AlFe<sub>4</sub>GeO<sub>8</sub> in P2<sub>1</sub>3, no. 198
functional: HSE06
computed E<sub>g</sub>: 1.71 eV

RuI<sub>3</sub> in P-62m, no. 189
functional: r2SCAN
computed E<sub>g</sub>: 0.16 eV

Zn<sub>4</sub>P<sub>2</sub>S in P4<sub>3</sub>2<sub>1</sub>2, no. 96
functional: HSE06
computed E<sub>g</sub>: 1.99 eV

SnBi<sub>2</sub>S<sub>5</sub> in P2<sub>1</sub>/m, no. 11
functional: r²SCAN+rVV10
computed E<sub>g</sub>: 1.43 eV

Ga<sub>3</sub>ScO<sub>6</sub> in R-3m, no. 166
functional: r2SCAN
computed E<sub>g</sub>: 3.09 eV

Be3SbP4 in P21/m
functional: r²SCAN+rVV10
computed E<sub>g</sub>: 0.34 eV

MgBaTe<sub>2</sub> in Pnma, no. 62
functional: HSE06
computed E<sub>g</sub>: 1.95 eV

ScNaTe<sub>2</sub> in P-3m1, no. 164
functional: HSE06
computed E<sub>g</sub>: 1.42 eV
measured: ScNaTe2 (R-3m): band gap 1.2 eV (powder, optical absorption)

La3GaO6 in Cmc21
functional: HSE06
computed E<sub>g</sub>: 5.47 eV

NiGe<sub>2</sub>O<sub>5</sub> in Cm, no. 8
functional: r²SCAN+U
computed E<sub>g</sub>: 2.90 eV

Bi<sub>2</sub>PbK<sub>7</sub>B<sub>15</sub>O<sub>30</sub> in R32, no. 155
functional: r²SCANh
computed E<sub>g</sub>: 4.36 eV

AgSbO3 in Fd-3m
functional: HSE06
computed E<sub>g</sub>: 2.11 eV
measured: optical gap 2.3 eV (at room temperature, by spectroscopic ellipsometry, on a polished pressed pellet)

chalcopyrite ZnGeAs<sub>2</sub>
functional: HSEsol
computed E<sub>g</sub>: 1.10 eV
measured: band gap 1.15 eV (chalcopyrite, at Γ)

ScTm<sub>3</sub>S<sub>6</sub> in C2/m, no. 12
functional: GW (G₀W₀@r²SCAN)
remark: 4f levels left out
computed E<sub>g</sub>: 2.77 eV

Ge3WN6 in P-6m2
functional: r2SCAN
computed E<sub>g</sub>: 0.83 eV

AgSiTe<sub>2</sub> in P-1, no. 2
functional: r²SCAN+rVV10
computed E<sub>g</sub>: 0.67 eV

AuScSi in F-43m, no. 216
functional: r²SCANh
computed E<sub>g</sub>: 0.82 eV

NaBaAlTeO6 in F-43m
functional: HSE06
computed E<sub>g</sub>: 2.64 eV

PbCl2-type ZrSb<sub>2</sub>
functional: r²SCAN+rVV10
computed E<sub>g</sub>: 0.00 eV

RuSb<sub>2</sub>Te<sub>4</sub> in C2/m, no. 12, spin-unpolarized
functional: r2SCAN
computed E<sub>g</sub>: 0.40 eV

ordered In<sub>0.5</sub>Al<sub>0.5</sub>Bi in P2/m, no. 10
functional: r²SCAN+rVV10
computed E<sub>g</sub>: 0.00 eV

CuSrSb<sub>2</sub>O<sub>5</sub> in P-1, no. 2
functional: r2SCAN
computed E<sub>g</sub>: 0.00 eV

TiGeO4 in P2/c
functional: HSE06
computed E<sub>g</sub>: 4.25 eV

Co<sub>3</sub>Ta<sub>2</sub>Si in Cmcm, no. 63
functional: r2SCAN
computed E<sub>g</sub>: 0.00 eV

ReSn4Na15O18F2 in P-1, No. 2
functional: HSE06
computed E<sub>g</sub>: 3.88 eV

CuSm2BaO5 in P4/mbm
functional: r2SCAN
remark: 4f levels left out
computed E<sub>g</sub>: 1.68 eV

W<sub>9</sub>Hg<sub>2</sub>O<sub>27</sub> in P-62m, no. 189
functional: HSE06
computed E<sub>g</sub>: 0.00 eV

NbSnF<sub>6</sub> in P2<sub>1</sub>/c, no. 14
functional: r²SCAN+rVV10
computed E<sub>g</sub>: 2.64 eV

NiBi<sub>6</sub>Ca<sub>5</sub>O<sub>12</sub>Cl<sub>6</sub> in Pm, no. 6
functional: HSE06
computed E<sub>g</sub>: 3.69 eV

Zn<sub>3</sub>Ti<sub>2</sub>Si in C2/c, no. 15
functional: r2SCAN
computed E<sub>g</sub>: 0.00 eV

LiC<sub>2</sub>F<sub>14</sub>P in P-1, no. 2
functional: r²SCAN+rVV10
computed E<sub>g</sub>: 9.21 eV

PbK<sub>4</sub>O<sub>4</sub> in P-1, no. 2
functional: HSE06
computed E<sub>g</sub>: 3.23 eV